First-principles data

compound  symmetry  case  functional  remark  result  experiment
intermetallic SrCaSn  F-43m  -  OFR2  -  average volume per atom 38 Å³ per atom  SrCaSn (Pnma): volume 35.12 Å³/atom (diffraction)
La3SbAs2  Immm  -  HSE06 hybrid DFT  -  bulk modulus B_0 64 GPa  -
InAgSSe  R-3m  on the lattice of YAgSSe  N12  -  mean density of states in a window of roughly ±0.2 eV centred on E_F 0.287 states/eV per atom  -
intermetallic TiCd2Sn  P4/mmm  -  PET-OMAD-S (machine-learned potential)  -  average volume per atom 19 Å³ per atom  -
intermetallic Mg2PtRhCu4  I4/mmm  -  DFT (PBEsol)  without LO-TO splitting  highest-frequency Γ mode without LO–TO splitting 336 cm⁻¹  -
NbTi2CN2  Amm2  -  HSE06 hybrid DFT  doubtful: it includes the strain energy of another functional's geometry  formation enthalpy -0.9 eV/atom  -
intermetallic WMo2Pt  Ama2  -  EAM (force field)  -  average volume per atom 16 Å³ per atom  -
hafnium zirconium sulfide HfZr2S6  R-3  -  PET-OMat-S+D3(BJ) (machine-learned potential)  without LO-TO splitting  highest-frequency Γ mode without LO–TO splitting 328 cm⁻¹  -
RuAsSe  P21/c  -  r2SCAN meta-GGA  -  bulk modulus B_0 150 GPa  -
ordered K0.5Rb0.5AlS2  Pm  -  HISS+SOC  -  calculated bandgap 4.7 eV  -
EuFeCoP2  I-4m2  -  DFT (PBEsol)  -  total magnetic moment per atom 1.4 μB/atom  -
CaAg2SnSe4  I-4  -  r2SCAN meta-GGA  -  electron effective mass 0.17 m₀  -
WPt4  I4/m  -  r2SCAN meta-GGA  -  mean density of states in a window of roughly ±0.4 eV centred on E_F 0.778 states/eV per atom; Γ-point frequency of the computational cell's topmost phonon branch 177.5 cm⁻¹  -
rock-salt InSe  Fm-3m  +3% axial strain in the [001] direction  r2SCAN meta-GGA  -  calculated bandgap 0.0 eV  unstrained InSe (layered bulk crystal, polytype not specified, R3m): band gap 1.35 eV (optical transmission)
In5N3As2  R3m  -  PET-OMat-S (machine-learned potential)  -  frequency of the lowest Γ-point optical mode (negative values denote imaginary frequencies) 34.16 cm⁻¹  -
lanthanum zinc silicide La3Zn2Si  Cmmm  -  DFT (PBEsol)  -  mean density of states in a window of roughly ±0.2 eV centred on E_F 0.753 states/eV per atom; arithmetic mean of the Voigt and Reuss shear moduli 22.85 GPa; polycrystalline Young's modulus (Hill) 60.46 GPa; ħω_p (directional average) 3.003 eV; ρ × λ (directional average) 20.37 10⁻¹⁶ Ω m²; Hill-averaged Poisson ratio 0.323  -
SnPbAuI7  P1  -  SG4  -  calculated bandgap 0.8 eV  -
intermetallic SrCaLa2Cu  P4/mmm  -  MACE-MPA-0 (machine-learned potential)  -  C44 11.33 GPa; Hill-averaged Poisson ratio 0.326; polycrystalline longitudinal elastic wave velocity v_l 3.186 km/s; v_t (polycrystal) 1.619 km/s; elastic Debye temperature θ_D 160.6 K  -
intermetallic MoPtCu  P-6m2  -  HSE06 hybrid DFT  without LO-TO splitting  highest-frequency Γ mode without LO–TO splitting 261 cm⁻¹  -
V3PdN  Pm-3m  -  r2SCAN meta-GGA  -  bulk modulus B_0 248 GPa  -
Sn2PbSiO8  C2/m  -  r2SCAN meta-GGA  -  electron effective mass 0.22 m₀  -
CsCaSbCl6  P312  -  PET-OMat-S (machine-learned potential)  -  C44 4.74 GPa; Hill-averaged Poisson ratio 0.340; polycrystalline longitudinal elastic wave velocity v_l 2.647 km/s; v_t (polycrystal) 1.304 km/s; elastic Debye temperature θ_D 129.8 K  -
L12 Pt3Ga  Pm-3m  -  PET-MAD-S 1.6 (machine-learned potential)  -  average volume per atom 15 Å³ per atom  Pt3Ga (P4/mbm): volume 14.76 Å³/atom (diffraction)
strontium tungsten oxide Sr2WO5  C2/c  (001) plane strained biaxially by -2.4%  HSE06 hybrid DFT  -  calculated bandgap 4.0 eV  unstrained Sr2WO5 (Pna21): band gap 4.0 eV (powder, UV-vis diffuse reflectance)